DFT (LDA) predicts that monoclinic BaTe₂O₆ (P2₁/m) has a calculated widest gap near the Fermi level of 1.919 eV and a calculated gap between filled and empty levels of 1.919 eV.
DFT (LDA) gives cubic MnZn (Pm-3m) (remark: not the ground state) a volume of 12.1 Å³ per atom. Measurements on it find a volume of 14.47 Å³/atom (diffraction).
SevenNet-l3i5+D3(BJ) (machine-learned potential) gives the (10-10) surface of ZnTe (P63mc) (8.7 Å film) a surface energy of 0.64 J/m². In the lab, ZnTe (F-43m) shows a surface energy of 0.56 J/m² ((110) face, fracture energy, fracture experiments).
PW91 predicts that the (11-20) surface of HgZnSSe (P3m1) (4.0 Å film) has a calculated smallest direct gap of 2.122 eV.
DFT (r2SCAN) predicts that an isolated sheet of BiSb₃Se₂S₂Te₂ (remark: doubtful: it includes the strain energy of another functional's geometry) has an energy of mixing from BiSb3Se4Te2 and BiSb3S4Te2 as such sheets of 7.347 meV/atom.
DFT-PBE predicts that the (001) surface of MoAl12 (Im-3) (11.3 Å film) has a work function of 4.06 eV.
DFT-PBEsol predicts that the point defect Sn(Al) in rhombohedral GaAlPSb (R3m) (1-in-7 replacement) has a substitution energy of 0.99 eV.
PET-OMat-S (machine-learned potential) gives the (0001) facet of β-tin nitride (P6₃/m) (8.6 Å thick) a surface energy of 1.52 J/m².
DFT-PBE predicts that a slab model of the (001) surface of RuPt₄ (approx. thickness: 14 Å, orientation: {110} (parent cubic basis), substitution: Ni for outermost Pt) has a density of states within about 0.2 eV of the Fermi level of 1.329 states/eV per atom.
DFT-PBE predicts that CdCuSeSO8 (Cm) has a density of states within about 0.4 eV of the Fermi level of 0.184 states/eV per atom, a spin polarisation near the Fermi level of -76.26 % and a largest spin moment on one atom of 0.636 μB.
DFT-PBEsol predicts that rhombohedral NiCO₃ (nickel carbonate) (R-3c) (remark: not the ground state) has a volume of 8.7 Å³ per atom. As measured, it has a volume of 8.98 Å³/atom (diffraction).
DFT (r2SCAN) predicts that WTi3N4 (P-3m1) has a density of states within about 0.4 eV of the Fermi level of 0.400 states/eV per atom.